Formula; Symmetry; System; Theory; Remark; Result; measured
hcp Y; P63/mmc; (10-10) surface, 18.7 Å film; r2SCAN; -; work function 3.38 eV; Y (P63/mmc): work function 3.1 eV (photoelectric measurement)
1T-SnS2; -; 2D form, layer number N = 1; HSE06; -; valence band maximum below the vacuum level 7.35 eV; SnS2 (P-3m1): ionisation energy 6.44 eV (single crystal, 300 K, slight surface contamination, possible band bending, XPS)
zinc zirconium oxide ZnZrO3; R3c; -; PBEsol; -; calculated band gap 3.67 eV; -
palladium selenide PdSe2; Pa-3; (010) facet, slab thickness = 12.7 Å; PBE; doubtful: it includes the strain energy of another functional's geometry; surface energy σ 0.08 J m-2; -
Mn-Ga compound Mn3Ga; P6_3/mmc; (0001) facet, slab thickness = 4.0 Å; LDA; -; "mean distance to the closest neighbouring atom 2.333 angstrom; slab thickness between the outermost nuclei 2.536 angstrom; shortest interatomic distance 2.268 angstrom"; -
LiF; I4/mmm; under +0.5% of biaxial strain in the (001) plane; r2SCAN; -; "calculated widest DOS gap near the Fermi level EF 9.753 eV; calculated gap between the highest occupied and lowest unoccupied levels 9.753 eV"; unstrained LiF (Fm-3m): band gap 14.2 eV
gold tin antimonide AuSn2Sb2; P-1; neutral native Au interstitial (Au_{i}), cell size N_atoms = 30; PBEsol; -; density of electronic states g(E) within roughly 0.4 eV on either side of the Fermi level 0.419 states/eV per atom; -
WNbGe2Si2; -; thin (100)-oriented layer, ≈12-Å-thick layer with the outermost Ge substituted by Pt, indices in the ordered crystal's lattice basis; LDA; -; density of electronic states g(E) within roughly 0.2 eV on either side of the Fermi level 0.495 states/eV per atom; -
Fe2CdSr2BaO6; Cm; -; PBE; -; "density of electronic states g(E) within roughly 0.4 eV on either side of the Fermi level 0.322 states/eV per atom; spin polarization ratio near the Fermi energy -45.73 %; largest atomic spin magnetic moment 2.910 μB"; -
(010)-oriented ordered Ta0.5Nb0.5As2 surface; Cm; slab thickness = 10.1 Å; HSE06; -; work function 4.59 eV; -
CuPt-ordered InGaP2; R3m; (11-20) surface, 4.0 Å film; PBE0@PBE; -; calculated minimum direct band gap 3.494 eV; bulk InGaP2 (R3m): band gap 1.8 eV (spontaneously ordered sample, approximate value)
BaCd2CTe; P3m1; (11-20) surface, 8.8 Å film; PBEsol; doubtful: it includes the strain energy of another functional's geometry; surface energy σ 0.39 J m-2; -
B2 AlSc; -; -; r2SCAN; -; density of electronic states g(E) within roughly 0.4 eV on either side of the Fermi level 0.449 states/eV per atom; -
ruthenium manganese oxide RuMnO4; Cmmm; -; PBE; doubtful; average volume per atom 10.1 Å³ per atom; -
magnesium cadmium zinc oxide Mg2CdZnO4; R3m; (11-20) facet, slab thickness = 7.8 Å; vdW-DF; -; surface energy σ 1.69 J m-2; -
Heusler InCu2Lu; -; substitutional Ag on the Cu site (Ag_{Cu}), 6.25% Ag doping; PBE; -; "lattice parameter a 6.598 angstrom; mean dopant–neighbour distance over the 8 closest atoms 2.914 angstrom; per-atom volume change ΔV/V0 1.187 %"; -
Al6Sb4AsP; C222; -; PBE; -; calculated band gap 0.85 eV; -
W2VGe3Si3; Cm; -; r2SCAN+SOC; -; density of electronic states g(E) within roughly 0.4 eV on either side of the Fermi level 0.274 states/eV per atom; -
ordered Ga0.5Al1.5O3; R3; neutral Al vacancy (V_{Al}) (site 3 of 3), cell size N_atoms = 40; PBE; -; "M_tot per cell 3 μB; largest atomic spin magnetic moment 0.362 μB"; -
CsCl-type RuSi; Pm-3m; (110) surface, 4.2 Å film; PET-OMat-S (machine-learned potential); -; surface energy σ 1.76 J m-2; -
cadmium mercury zinc telluride CdHg7Zn2Te10; P1; -; Stillinger-Weber (force field); -; bulk modulus B0 44 GPa; -
Au-Cu-Sn compound AuCuSn2; P3m1; -; PBE+D3(BJ); -; density of electronic states g(E) within roughly 0.4 eV on either side of the Fermi level 0.331 states/eV per atom; -
(110)-oriented rock-salt HfN surface; Fm-3m; slab thickness = 4.8 Å; PBEsol; -; "mean distance to the closest neighbouring atom 2.190 angstrom; slab thickness between the outermost nuclei 3.049 angstrom; shortest interatomic distance 2.180 angstrom"; -
niobium tungsten sulfide NbWS4; Cm; -; PBE; doubtful: it includes the strain energy of another functional's geometry; ΔHf -0.92 eV atom⁻¹; -